Calculated properties

When Ag2CdSiSTe3 (Cm) (Cm configuration, 67% heteroatomic pairs) is calculated with DFT-PBEsol, the volume is 28 Å³/atom.
We ran DFT (LDA) on C6H2B2Cl2O4 (P-1) and found that its volume is 12 Å³/atom. When it is measured, the volume is 13.04 Å³/atom (100 K, diffraction).